Computed values

1. MgAgInSe2S (space group P1): DFT-HSE06 calculated Eg 1.19 eV
2. scheelite-type SrZnF4: SOGGA calculated Eg 5.07 eV
3. NiPbH6 (space group R-3m, rhombohedral), +2.4% biaxial strain in the (10-10) plane: DFT-PBEsol calculated Eg 1.94 eV
4. MgGeTeO6 (space group P312, trigonal): evGW0@r2SCAN calculated Eg 6.06 eV
5. C2H6Mg (space group P21/c, monoclinic): HSE06+D3(BJ) calculated Eg 3.59 eV
6. eta2-AlCu, +2.25% biaxial strain in the (001) plane, other dimensions held: DFT-PBEsol calculated Eg 0.00 eV [expt.: unstrained AlCu (C2/m): band gap = 0 eV (metallic, no gap)]
7. Ca2BiInS5 (space group Cmc21, orthorhombic), at 6 GPa: DFT-r2SCAN calculated Eg 1.92 eV
8. NbSeSH (space group R3m, rhombohedral), -1.5% uniaxial strain along [11-20]: TM calculated Eg 1.55 eV
9. LiRhSi2 (space group P4/nmm, tetragonal): DFT-HSE06 calculated Eg 0.00 eV
10. CaTlInPbCl6 (space group R3, rhombohedral), on the lattice of CaTlInPbBr6: DFT-HSE06 calculated Eg 4.27 eV
11. α-tin(II) selenide (space group Pnma, orthorhombic): DFT-HSE06 calculated Eg 1.12 eV [expt.: band gap = 0.88 eV (polycrystal, 95% dense, UV-Vis-NIR reflectance)]
12. Cs2FeBrF6 (space group I4/mmm), -2.4% uniaxial strain along [110]: DFT-r2SCAN calculated Eg 1.07 eV
13. RaPtCl6 (space group R-3m, rhombohedral), +1.5% biaxial strain in the (0001) plane: DFT-HSE06 calculated Eg 3.09 eV
14. dizirconium carbide (space group P-3m1, trigonal): HSEsol calculated Eg 0.00 eV
15. InGa3PNAs2 (space group Pmm2, orthorhombic): DFT-HSE06 calculated Eg 0.52 eV
16. Pd9NiSn2 (space group P4/mmm, tetragonal): PBEsol+DMFT calculated Eg 0.00 eV
17. Ag12In3Bi (space group Im-3m, cubic): TM calculated Eg 0.00 eV
18. CuAu-ordered In0.5Al0.5As, at 2 GPa: PBE0@PBE calculated Eg 2.22 eV
19. Rh6PtCu (space group C2/m, monoclinic), on the lattice of Rh6NiCu: DFT-PBEsol calculated Eg 0.00 eV
20. In3Ga3Se4Te2, 2D sheet: PBE0@PBE calculated Eg 2.64 eV
21. Cd2Be3O5 (space group I-4m2, tetragonal): DFT-HSE06 calculated Eg 2.82 eV
22. TaMo3Se8 (space group P-6m2, hexagonal), +0.8% biaxial strain in the (0001) plane: rev-vdW-DF2 calculated Eg 0.00 eV
23. Ge2CdS2Te (space group P-3m1, trigonal): DFT-HSE06 calculated Eg 0.90 eV
24. WRu3CoSi5 (space group P4mm, tetragonal), +2.4% biaxial strain in the (001) plane, other dimensions held: DFT (LDA) calculated Eg 0.00 eV